1. orthorhombic perovskite LaInO3: PBE a-axis length 6.011 Å, length of lattice vector b 8.346 Å, unit-cell parameter c 5.770 Å, volumetric mass density 6.924 g/cm^3, nearest-neighbor distance averaged over all atoms 2.232 Å, shortest center-to-vertex distance in the In coordination polyhedron 2.188 Å; vs lab value: a = 5.92, b = 8.2, c = 5.71 Å (polycrystal, 95% dense, powder X-ray diffraction, on the paper's own axes)